Simulation summary

formula; symmetry; case; measured; functional; remark; result
Y2AuMg; Fm-3m, #225; -; -; PBEsol; -; "mean density of states in a window of roughly ±0.2 eV centred on EF 0.858 states/eV per atom; average band velocity magnitude at EF 3.297 10⁵ m/s; G_Hill 25.98 GPa; E_Hill 69.09 GPa; stiffness matrix element C11 90.66 GPa; stiffness matrix element C12 56.25 GPa"
ZrCoNi; Cmcm, #63; keeping the TaCoNi lattice; -; optB88-vdW; -; mean density of states in a window of roughly ±0.2 eV centred on EF 0.791 states/eV per atom
FeAs3O7; C222_1, #20; -; -; AM05; not the ground state; "mean density of states in a window of roughly ±0.4 eV centred on EF 0.340 states/eV per atom; spin polarisation near the Fermi level -13.44 %; max. atomic spin moment ms 1.518 Bohr magnetons"
C6H4ClNO2; P-1, #2; at 1.5 gigapascals; C6H4ClNO2 (P-1) at ambient pressure: volume 11.01 Å³/atom (90 K, diffraction); r2SCAN+D3(BJ); -; V/N 10 Å3/atom
cubic antiperovskite Sr3SiO; -; -; -; PBEsol; -; heat of formation -1.4 eV per atom
TlOBr; Pmmn; on the lattice of TlOCl; -; r2SCAN+D3(BJ); -; theoretical bandgap 0.9 eV
Li2HgSiS2Se2; Aem2, #39; -; -; PBEsol+D3; -; electron effective mass m* 0.26 mₑ
CoPd; R-3m, #166; at 12 gigapascals; -; SevenNet-l3i5 (machine-learned potential); -; V/N 13 Å3/atom
Lu2ZnSi; P4/mmm; -; -; SevenNet-0 (machine-learned potential); -; "stiffness matrix element C44 24.41 GPa; Poisson's ratio (Hill) 0.377; vL (polycrystal) 3.356 km s⁻¹; transverse acoustic velocity vT in polycrystalline form 1.494 km s⁻¹; Debye temperature from elastic wave velocities 184.3 K"
cesium cyanide; R3m, #160; -; -; HSE12; -; theoretical bandgap 6.7 eV
Y3FeMg5; P-62m; -; -; HSE06; not the ground state; heat of formation 0.0 eV per atom
AlSBr; R3m, #160; -; -; GW (G0W0@r2SCAN); -; theoretical bandgap 4.7 eV
ordered In0.5Al0.5Se; C2/c, #15; -; -; r2SCAN; -; electron effective mass m* 0.26 mₑ
LiMnAsO; Pmma; -; -; BEEF-vdW; -; theoretical bandgap 0.0 eV
Cu2TiF6; P-31m, #162; -; -; PET-MAD-S 1.6+D3(BJ) (machine-learned potential); -; heat of formation -2.5 eV per atom
MnFe4Co15; P4/mmm, #123; -; -; PBEsol; -; net spin moment 1.4 μB/atom
LaYSiN2O2; P3m1; -; -; r2SCAN; -; electron effective mass m* 0.48 mₑ
Cd7HgS6Se2; P3m1, #156; -; -; HSE06; -; V/N 26 Å3/atom
Ru3Pd3Al5Ga; Cmm2, #35; -; -; PBEsol; -; mean density of states in a window of roughly ±0.4 eV centred on EF 0.248 states/eV per atom
LaPdZn; Pnma, #62; ε_[001] = -1%, uniaxial; -; BEEF-vdW; -; theoretical bandgap 0.0 eV
Pb5S2SeTe2; I4mm, #107; (110)-plane biaxial strain: +3%, cell clamped out of plane; -; PBEsol; -; "elastic strain energy 14.90 meV per atom; average of the two in-plane principal stresses (tension taken as positive) 2.485 GPa"
KVCl6; F-43m; +2% uniaxial strain along [111], other dimensions held; -; RS-DDH; -; theoretical Eg^dir 2.864 eV
β-acetonitrile (C2H3N); -; ε_[010] = +1.5%, uniaxial; -; r2SCAN+D3(BJ); -; "elastic strain energy 0.118 meV per atom; axial stress under uniaxial loading (tensile positive) 0.265 GPa"
Mo2PtNiSi2; F-43m, #216; -; -; r2SCAN; -; heat of formation 0.0 eV per atom
YNi4B; P6/mmm, #191; -; -; r2SCAN; -; "length of lattice vector a 4.950 Å; lattice parameter c 6.880 Å; density ρ 7.608 g/cm³; avg. NN distance rNN 2.236 Å; minimum first-shell distance around B 2.023 Å; longest B bond length in the first coordination shell 2.023 Å"
WSbBi; I4/mmm, #139; ε_[001] = +1.6%, uniaxial; -; r2SCAN+rVV10; -; average strain perpendicular to the loading direction -0.170 %
La2Co; R-3m, #166; -; -; LDA; doubtful: it includes the strain energy of another functional's geometry; heat of formation -0.1 eV per atom
Ti3AlTe6; R-3, #148; -; -; vdW-DF-cx; doubtful: it includes the strain energy of another functional's geometry; heat of formation -0.6 eV per atom
Al3BP4; R3m, #160; -; -; PBEsol; -; theoretical Eg^dir 1.117 eV
IrGe4; P3_121, #152; biaxial ε∥ = -3%, (0001) plane; unstrained IrGe4 (P3121): a = 6.197, c = 7.765 Å (290 K, X-ray diffraction); r2SCAN; -; "length of lattice vector a 6.048 Å; lattice parameter c 7.951 Å; density ρ 9.547 g/cm³; avg. NN distance rNN 2.519 Å; minimum first-shell distance around Ir 2.499 Å; longest Ir bond length in the first coordination shell 2.567 Å"
VAu; Pm-3m, #221; -; -; PET-OMat-S (machine-learned potential); -; heat of formation 0.1 eV per atom
In3GeN; Pm-3m, #221; at 12 gigapascals; -; MS-B86bl; -; mean density of states in a window of roughly ±0.2 eV centred on EF 0.200 states/eV per atom